DFT results

DFT-HSE06 gives La2CuSi (Pmmm) (on the lattice of La2AgSi) a calculated bandgap energy of 0.00 eV.
DFT (LDA) predicts that PbSi7 (R3, #146) has a calculated bandgap energy of 0.00 eV.
DFT-PBEsol predicts that Mg4Au4Al3Ga (P-43m, #215) has a calculated bandgap energy of 0.00 eV.
In the lab, BaZnOS (Cmcm) shows a band gap of 3.9 eV (powder, diffuse reflectance). r2SCAN+rVV10 predicts that BaZnOS (P3m1) has a calculated bandgap energy of 2.69 eV.
optB88-vdW predicts that SnGe3 (R3m, #160) (biaxially strained by +0.5% in the (0001) plane) has a calculated bandgap energy of 0.00 eV.
DFT-PBEsol predicts that Ga2Al4N3As3 (Cm, #8) (uniaxial strain ∥ [100]: +0.8%) has a calculated bandgap energy of 0.00 eV.
SG4 predicts that Mg9InGa2 (P4/mmm) has a calculated bandgap energy of 0.00 eV.
HISS predicts that NiCuIn (Imma, #74) has a calculated bandgap energy of 0.00 eV.
HISS+SOC gives Mg2Be4S3Se3 (P3m1, #156) a calculated bandgap energy of 4.13 eV.
DFT-PBEsol gives NbPdAl (I4mm) (on the lattice of NbPdGa) a calculated bandgap energy of 0.00 eV.
PBEsol+SOC gives MnRuAs4 (P2/m, #10) a calculated bandgap energy of 0.00 eV.
r2SCAN+rVV10 predicts that MgScCu (I4mm, #107) has a calculated bandgap energy of 0.00 eV.
DFT-HSE06 predicts that La4Se3S (Pm-3m, #221) has a calculated bandgap energy of 0.00 eV.
r2SCANh gives Li4SrAs2 (R-3m) a calculated bandgap energy of 1.71 eV.
LAK gives TiNiPd2 (F222, #22) a calculated bandgap energy of 0.00 eV.
HISS predicts that GdScO3 (Pnma) has a calculated bandgap energy of 7.08 eV.